Computed values

GGA-PBEsol gives CaCu2SiSe3Te in Ama2 a calculated band-gap energy of 0.85 eV. LDA gives ordered Hf0.25Zr0.75N in C2/m, monoclinic a calculated band-gap energy of 0.00 eV. r²SCAN predicts that monoclinic Cu2SiS3 has a calculated band-gap energy of 1.61 eV. In the lab, Cu2SiS3 (Cc) shows a band gap of 2.56 eV (powder). HSE06+D3 gives SiSe2 in I4/mcm, tetragonal a calculated band-gap energy of 2.91 eV. When SiSe2 (phase not stated) is measured, the band gap is 2.4 eV. HSE06 predicts that GaAl4N2P3 in I-4m2, tetragonal (-0.5% uniaxial strain parallel to [001]) has a calculated band-gap energy of 0.63 eV. DD-r²SCANH gives H8TiN2F6 in P-3m1, trigonal a calculated band-gap energy of 10.35 eV. HSE06 predicts that Ag4Co in Ibam, orthorhombic (+0.75% uniaxial strain parallel to [100]) has a calculated band-gap energy of 0.00 eV. HSE06 gives Li2KAsI6 in R-3, rhombohedral a calculated band-gap energy of 3.41 eV. HSE06 predicts that Ca2MgNi4Al3 in P-4m2, tetragonal has a calculated band-gap energy of 0.00 eV. GGA-PBEsol gives Si7Ge2Sn5 in R3m (-1.6% biaxial strain in the (10-10) plane) a calculated band-gap energy of 0.00 eV. PBEsol+DMFT predicts that BaLaFeTaO6 in I-4, tetragonal (-2.4% uniaxial strain parallel to [100]) has a calculated band-gap energy of 1.81 eV. DSH predicts that C8H7BrO2 in P-1 (at 6 GPa) has a calculated band-gap energy of 4.03 eV.